{"compound": "Re4 Ta1 Ti1", "space_group": "F-43m", "method": "TM", "remark": "doubtful: it includes the strain energy of another functional's geometry", "formation energy [eV per atom]": -0.11}
{"compound": "alpha-Ta2C", "space_group": "P-3m1", "method": "rev-vdW-DF2", "bulk modulus [GPa]": 265}
{"compound": "La2Cu2Zn4SiGe", "space_group": "Pmm2", "system": "1 + 1 superlattice", "method": "rev-vdW-DF2", "density of states within about 0.4 eV of the Fermi level [states/eV per atom]": 0.384}
{"compound": "tiemannite (HgSe)", "expt.": "volume 28.15 Å³/atom (diffraction)", "method": "PBEsol", "volume [Å³ per atom]": 29.0}
{"compound": "Cr6 Ge1 Sn1", "space_group": "P-3m1", "system": "(2,2) superlattice", "method": "PBEsol", "volume [Å³ per atom]": 12.8}
{"compound": "Cd1 Ru4 Y6 Zn1", "space_group": "P4/mmm", "system": "(2,2) superlattice", "method": "PBEsol", "volume [Å³ per atom]": 20.4}
{"compound": "Ag1 Mg1 Sc2", "space_group": "Cmcm", "method": "LDA", "density of states within about 0.4 eV of the Fermi level [states/eV per atom]": 1.030}
{"compound": "MoPt2Co", "space_group": "Cmcm", "method": "PBEsol", "formation energy [eV per atom]": -0.21}
{"compound": "Ga1 Re1 Si1", "space_group": "P4/nmm", "method": "r2SCAN-L", "formation energy [eV per atom]": -0.24}
{"compound": "C1 O1 Ti2", "space_group": "P4/mmm", "method": "PBEsol+DMFT", "largest lasting moment of a d shell in the paramagnet [μB]": 0.160, "largest instantaneous moment of a d shell [μB]": 1.513, "mass enhancement of the quasiparticles": 1.240}
{"compound": "Cu1 La1 Si1", "space_group": "P6_3/mmc", "method": "optB88-vdW", "density of states within about 0.4 eV of the Fermi level [states/eV per atom]": 0.615}
{"compound": "fluorite-type CuAl2", "space_group": "Fm-3m", "expt.": "CuAl2 (CuAl2 type, I4/mcm): band gap 0 eV (a metal, no gap)", "method": "PBEsol", "computed band gap [eV]": 0.00}
{"compound": "RhPtAg", "space_group": "P2/c", "system": "2 + 2 superlattice", "method": "rMS-RPBEl", "volume [Å³ per atom]": 15.1}
{"compound": "Ge1 Ir1", "space_group": "Pnma", "expt.": "volume 15.37 Å³/atom (diffraction)", "method": "r2SCAN", "volume [Å³ per atom]": 15.6}
{"compound": "In2Se2TeS", "space_group": "Cm", "system": "1 + 1 superlattice", "method": "PET-MAD-S 1.6 (machine-learned potential)", "shear modulus (Hill average) [GPa]": 13.13, "Young's modulus (Hill average) [GPa]": 33.04, "highest zone-centre vibration of the computed cell [cm⁻¹]": 268.7, "Poisson's ratio (Hill average)": 0.258, "longitudinal speed of sound in a polycrystal [km/s]": 2.723, "transverse speed of sound in a polycrystal [km/s]": 1.556}
{"compound": "Al1 Cu2 O4 Sc1", "space_group": "R-3m", "system": "(1,1) superlattice", "method": "MS2", "onset of strong absorption (10 per μm) [eV]": 2.327, "reflectance at 589 nm [%]": 24.00, "refractive index at 589 nm": 2.920, "extinction coefficient at 589 nm": 0.035, "refractive index at 193 nm": 1.799, "extinction coefficient at 193 nm": 0.788}